Calculated properties

Compound  Space group  System  Functional  Remark  Result  experiment
double perovskite Ba₂ZnMoO₆  -  at a pressure of 16 GPa  PET-MAD-S 1.6+D3(BJ) (machine-learned potential)  -  cell volume per atom 12.0 Å^3/atom  -
AgZn₂Sn  F4̄3m  -  RPBE  -  cell volume per atom 20.2 Å^3/atom  -
AlN  F-43m  -2% biaxial strain in the (111) plane  vdW-DF-C09  -  cell volume per atom 10.3 Å^3/atom  unstrained AlN (P63mc): volume = 10.43 Å³/atom (diffraction)
B6N5P  R3  -2.4% biaxial strain in the (0001) plane  DFT-PBEsol  -  cell volume per atom 6.5 Å^3/atom  -
NaSr₂O₆Cl  Fm3̄m  -  HSE06@PBE  -  calculated band gap Eg 3.17 eV  -
AlGa₂N₃  P3m1  -  DFT (LDA)  -  density 5.328 g/cc; average nearest-neighbor distance ⟨dNN⟩ 1.904 Å; unit-cell parameter a 3.129 Å; cell parameter along the c axis 7.661 Å; mean distance between the aluminum site and the 4 closest atoms 1.895 Å  -
Li₈HfO₆  R3̄  +2.4% isotropic strain within the (112̄0) plane  PET-OMAD-S+D3(BJ) (machine-learned potential)  -  cell volume per atom 8.7 Å^3/atom  -
ordered CdI₁.₅Cl₀.₅  R3̄m  -  vdW-DF-cx  without LO-TO splitting  highest optical phonon frequency at Γ 181 cm^-1  -
SnSi₄CGe₄  R3m  -  LAK  doubtful: it includes the strain energy of another functional's geometry  formation enthalpy 0.37 eV per atom  -
zinc telluride  -  under uniaxial strain of +0.8% in the [001] direction  bond-order (force field)  -  energy difference ΔE with respect to the unstrained lattice 0.227 meV/atom; uniaxial stress (tension positive) 0.335 GPa  -
ordered Cd₀.₅Zn₀.₅MnTe₂  Cm  -1% isotropic strain within the (001) plane  DFT-PBEsol  -  unit-cell parameter a 14.46 Å; cell length b 4.390 Å; cell parameter along the c axis 7.795 Å; density 5.429 g/cc; average nearest-neighbor distance ⟨dNN⟩ 2.674 Å; shortest Cd–X distance (X in the first shell) 2.801 Å  -
HfSSe  -  sheet, +1% in-plane biaxial strain  r2SCAN+rVV10  -  calculated band gap Eg 1.26 eV  -